Formula & Space group & Case & Method & Remark & Highest zone-center phonon frequency [cm-1] & experiment \\
\hline
γ-N & - & external pressure of 1 GPa & CHGNet 0.3.0+D3(BJ) (machine-learned potential) & doubtful: it relaxed to a cell whose proportions differ from the given one's by over 8%; without LO-TO splitting & 2400 & N2 (Pa-3) at ambient pressure: highest zone-centre phonon = 2328 cm⁻¹ (Raman) \\
LiCd$_{2}$GaS$_{4}$ & I$\bar{4}$2m, tetragonal & -1.5% (001) biaxial strain & PET-OMat-S (machine-learned potential) & without LO-TO splitting & 339 & - \\
Lu$_{4}$S & R$\bar{3}$m, rhombohedral & - & DFT-PBEsol & without LO-TO splitting & 311 & - \\
MoPt$_{2}$ & Immm, orthorhombic & +1.6% biaxial strain parallel to (100), zero out-of-plane strain & DFT (r2SCAN) & without LO-TO splitting & 165 & - \\